[r2SCAN] Zr4N3 (R3m), +1.6% biaxial strain in the (0001) plane, other dimensions held (remark: doubtful: the average over energy may be far from the value at the Fermi level itself, and can even change the other way): average DOS within approximately ±0.2 eV of the Fermi level = 0.669 states/eV per atom
[BLYP] PbGe3 (P-4m2), (110)-plane biaxial strain: +1%, cell clamped out of plane: average DOS within approximately ±0.2 eV of the Fermi level = 0.211 states/eV per atom, Fermi-surface average of vF = 5.734 10⁵ m/s, elastic strain energy = 1.432 meV/atom, average in-plane normal stress (+ tensile, − compressive) = 0.690 GPa
[r2SCAN] RuFe3Ga4 (P4/mmm) (remark: doubtful: it relaxed to a cell whose proportions differ from the given one's by over 8%): cell volume per atom = 13.0 A^3/atom
[PBEsol] Fe3CuSi4 (R3): cell volume per atom = 11.0 A^3/atom
[HSE06] SrMgSi (Pnma), uniaxial strain ∥ [100]: +1%: theoretical smallest valence-to-conduction band gap at the same k-point = 0.425 eV, elastic strain energy = 0.729 meV/atom, tension-positive uniaxial stress = 0.959 GPa
[MACE-MPA-0 (machine-learned potential)] Ba3Zn2Sn2Pb2 (Cm): cell volume per atom = 34.3 A^3/atom
[r²SCAN+rVV10] Mo4Co2CuNi (Pmm2): average DOS within approximately ±0.4 eV of the Fermi level = 0.786 states/eV per atom
[EV93] Cu2SnTe3 (Cm), Cm-ordered: theoretical electronic band gap = 0.00 eV
[PBEsol+DMFT] WCrIr6 (P4/mmm): maximum long-time d-shell magnetic moment in the paramagnetic phase = 2.070 μ_B, instantaneous d-shell moment (maximum over sites) = 2.778 μ_B
[B1WC] InAl3S4 (P63mc): theoretical electronic band gap = 2.13 eV
[HSE06+D3] C6H2Cl2O4 (P21/c), (001) plane strained biaxially by +2%: cell volume per atom = 12.9 A^3/atom; vs measured: unstrained C6H2Cl2O4 (P21/c): volume = 12.31 Å³/atom (100 K, diffraction)
[PET-OMAD-S (machine-learned potential)] Cu2RhAl3 (P4/mmm): formation energy = -0.51 eV atom⁻¹
[PBEsol] Mn2Co3Al (Cmmm), uniaxial strain ∥ [001]: -0.5%: average DOS within approximately ±0.2 eV of the Fermi level = 0.441 states/eV per atom, spin polarization P close to the Fermi level = 89.18 %, maximum local spin moment = 2.645 μ_B, elastic strain energy = 0.189 meV/atom, tension-positive uniaxial stress = -0.946 GPa
[PBEsol] D019 MoCo3 (P63/mmc), (0001) plane strained biaxially by +0.5%: cell volume per atom = 11.2 A^3/atom; vs measured: unstrained MoCo3 (P63/mmc): volume = 11.69 Å³/atom (diffraction)
[SevenNet-0 (machine-learned potential)] Mg4Zr4CuPd7 (Cm): bulk elastic modulus = 116 GPa
[optB88-vdW] NbW3S7Se (P3m1), (0001) plane strained biaxially by -0.75%: average DOS within approximately ±0.4 eV of the Fermi level = 0.212 states/eV per atom